- Ba₂BiTaO₆ (R3̄), uniaxial strain ∥ [0001]: +1%: PBE0@PBE computed band gap 4.4 eV [observed: Ba2BiTaO6 (R-3): band gap = 3.2 eV (film, 40 nm, optical absorption)]
- Rb2AgInCl6 double perovskite (Fm-3m): HSE06@PBE computed band gap 2.4 eV
- B₂NP (P3m1), pressure: 2 GPa: r²SCAN+rVV10 computed band gap 0.0 eV
- In₄Al₂P₅Sb (Cm): optB88-vdW computed band gap 0.2 eV
- SiO₂ (silicon dioxide) (P6₂22): HSE06@PBE computed band gap 7.5 eV [observed: SiO2 (phase not stated): band gap = 9.0 eV (300 K)]
- EuCdTi₂O₆ (Fm3̄m), pressure: 12 GPa: r2SCAN meta-GGA computed band gap 0.0 eV
- Cd₂Bi₂S₄IBr (Cm), (001)-plane biaxial strain: +3.6%: HSE06@PBE computed band gap 2.4 eV
- PtPdS₄ (P2/m): DFT (PBE) computed band gap 0.0 eV
- rock-salt BaS (Fm-3m): GW (G0W0 from PBE) computed band gap 3.5 eV [observed: band gap = 3.8 eV (rock salt, indirect)]
- ScGaO₃ (R3c), (0001)-plane biaxial strain: +2%: DFT (PBEsol) computed band gap 3.4 eV
- Ga₄SeTe₅ (R3̄m): r²SCAN+rVV10 computed band gap 0.0 eV
- HfZr₃O₈ (Amm2), (001)-plane biaxial strain: -1%: vdW-DF-cx computed band gap 4.2 eV
- CdTeMoO₆, sheet, biaxially strained in plane by +1.5%: DFT (PBE) computed band gap 3.2 eV
- LaScO₃ (lanthanum scandate) (P3m1): GW (G0W0 from PBE) computed band gap 5.4 eV [observed: LaScO3 (Pnma): band gap = 6.0 eV (onset of optical conductivity)]
- Cd₂SbVAs₄ (Pmm2): revTPSS computed band gap 0.0 eV
- MgZnSnSiO6 (R3): DFT (PBE) computed band gap 2.7 eV
- GeSi2N4 (P21/m): GFN1-xTB (tight binding) computed band gap 3.7 eV
- Sn₂Ge₃Se₃Te₂ (R3m): HSE06 hybrid DFT (remark: doubtful: the step to a band edge, which was taken from another method's bands, may not hold here) computed band gap 0.3 eV
- Si5Ge2Sn3 (Cm), +3% biaxial strain in the (001) plane, other dimensions held: DFT-LDA computed band gap 0.0 eV
- cubic diamond (carbon), uniaxial ε_[001] = -3%, ε_⊥ = 0: GW (G0W0 from PBEsol) computed band gap 4.7 eV [observed: unstrained C (diamond, Fd-3m): band gap = 5.5 eV (300 K)]
- NaLiS2 (P3m1), +1.5% biaxial strain in the (0001) plane: DFT (PBEsol) computed band gap 1.2 eV
- Li₂PbGeS₄ (I4̄), (001)-plane biaxial strain: -1%: PBE+D3(BJ) computed band gap 1.1 eV [observed: unstrained Li2PbGeS4 (I-42m): band gap = 2.41 eV]
- TiMo₂N₃ (P3̄m1), strained +6.75% in shear between [0001] and [112̄0]: RPBE computed band gap 0.0 eV
- BaHgO2 (R-3m), +1.6% uniaxial strain along [1-100]: HSE06@PBE computed band gap 3.8 eV
- TiZr₃O₈ (P2/m): vdW-DF2 computed band gap 2.3 eV
- cubic PTO (Pm3̄m): DFT (PBE) computed band gap 1.6 eV
- NbWS₃Se (P3m1), (0001)-plane biaxial strain: -1.6%: optB88-vdW computed band gap 0.0 eV
- LiBi₂NbO₆ (Pm): HSE06@PBE computed band gap 3.6 eV
- BaGaBO3F2 (P-62c): DFT (PBEsol) computed band gap 5.2 eV
- Na₄RuO₄ (I4/m): DFT (PBE) computed band gap 0.2 eV
- SbCl₃ (antimony(III) chloride) (R3̄), pressure: 1 GPa: HSE06@PBE computed band gap 4.3 eV
- K₂TiCl₆ (potassium hexachlorotitanate) (P2₁/c), lattice fixed to that of K₂SnCl₆: DFT (PBEsol) computed band gap 2.3 eV